HSE06@PBE predicts that wurtzite MgTe [P63mc] (+1.5% biaxial strain in the (10-10) plane) has a calculated direct band gap of 2.973 eV. As measured, unstrained MgTe (β, wurtzite, P63mc) has a band gap of 3.49 eV (direct).
WC gives ordered Sn<sub>0.5</sub>Si<sub>0.5</sub>C [P6<sub>3</sub>mc, #186] (-1.5% strain applied along the [0001] axis) a calculated direct band gap of 2.429 eV.
GW (G₀W₀@PBE) gives zinc-blende CdTe [F-43m] a calculated direct band gap of 1.200 eV. As measured, it has a band gap of 1.45 eV (298 K).
HSE06@PBE predicts that ordered GeS<sub>0.5</sub>Se<sub>0.5</sub> [Pm, #6] (+2% equibiaxial strain in (001)) has a calculated direct band gap of 1.726 eV. Experiment gives unstrained GeS0.5Se0.5 (alloy, Pnma) a smallest direct gap of 1.38 eV (polarised absorption and photoreflectance).
HSE06 gives ordered In<sub>0.5</sub>Ga<sub>0.5</sub>P<sub>0.5</sub>As<sub>0.5</sub> [R3m, #160] (-1% equibiaxial strain in (0001)) a calculated direct band gap of 0.758 eV.
PBEsol gives ordered Hf<sub>0.25</sub>Zr<sub>0.75</sub>O<sub>2</sub> [P-4m2, #115] a calculated direct band gap of 4.119 eV.
HSE06 predicts that ordered Hf<sub>0.25</sub>Zr<sub>0.5</sub>Ti<sub>0.25</sub>Se<sub>2</sub> [I-42m, #121] (remark: doubtful: the step to a band edge, which was taken from another method's bands, may not hold here) has a calculated direct band gap of 1.030 eV.
mBJ predicts that ordered CdSe<sub>0.375</sub>Te<sub>0.625</sub> [Pm, #6] has a calculated direct band gap of 1.427 eV.